According to DFT-r2SCAN, In2OY6 (space group Fm-3m, no. 225) has a ρ of 5.67 g/cm^3, an energy relative to the most stable decomposition products of 58 meV per atom, a cohesive energy E_c of 4.59 eV atom⁻¹ and a N(E_F) of 0.69 per eV per atom.

At the Boltzmann equation in r²SCAN+rVV10 level, gallium arsenide shows a coherence fraction κ_C/(κ_P + κ_C) at room temperature from r2SCAN BTE calculations of 0.00 %, a ratio of maximum to minimum directional lattice thermal conductivity at room temperature from the Boltzmann transport equation with the r2SCAN functional of 1.00, a lattice thermal conductivity along the least conductive direction at room temperature (BTE, r2SCAN) of 45.97 W/m·K, an average phonon broadening relative to mode frequency at room temperature from the BTE with the r2SCAN functional of 0.50 % and an average lattice thermal conductivity at room temperature (r2SCAN+rVV10) of 45.97 W/m·K. Experimentally, it has a thermal conductivity of 0.46 W/(cm K) (high resistivity).

According to r²SCAN+rVV10, CeO6Ti2 (space group C2/c, no. 15) has a magnetic moment of 0.00 Bohr magnetons per atom.

According to DFT-r2SCAN, CBTSe (space group P3_121, no. 152) has an atomic volume of 26.6 Å^3/atom. When BaCu2SnSe4 (Ama2) is measured, the volume is 26.37 Å³/atom (298 K, diffraction).